Crystal & Symmetry & System & Functional & Remark & Estimated Stokes shift of Ce³⁺ [eV] & Estimated width of each of Ce³⁺'s two emission bands at 300 K [meV] \\
\hline
Al2Ca3Hf2O12Si & I4_1/acd & site: Ca2 & an estimate of Ce³⁺'s light (r²SCAN+U ΔSCF and a learned potential's force constants) & - & 0.27 & 220 \\
AlNO5SiY2 & C2 & - & an estimate of Ce³⁺'s light (r²SCAN+U ΔSCF and a learned potential's force constants) & - & 0.30 & 227 \\
AcAlBa2O5 & I4/mcm & - & an estimate of Ce³⁺'s light (PBEsol ΔSCF and a learned potential's force constants) & in a strongly distorted host & 0.63 & 313 \\
AlCaLaN4Si & Pca2_1 & - & an estimate of Ce³⁺'s light (PBEsol ΔSCF and a learned potential's force constants) & - & 0.50 & 282 \\
lutetium orthoaluminate & Ia-3 & - & an estimate of Ce³⁺'s light (r²SCAN+U ΔSCF and a learned potential's force constants) & - & 0.26 & 221 \\
cesium strontium bromide & Pnma & - & an estimate of Ce³⁺'s light (r²SCAN+U ΔSCF and a learned potential's force constants) & - & 0.12 & 130 \\
Cs4F9Gd2H3Na2 & Pm-3m & - & an estimate of Ce³⁺'s light (r²SCAN+U ΔSCF and a learned potential's force constants) & - & 0.22 & 303 \\
BaF2SSr & I4mm & - & an estimate of Ce³⁺'s light (r²SCAN+U ΔSCF and a learned potential's force constants) & - & 0.15 & 150 \\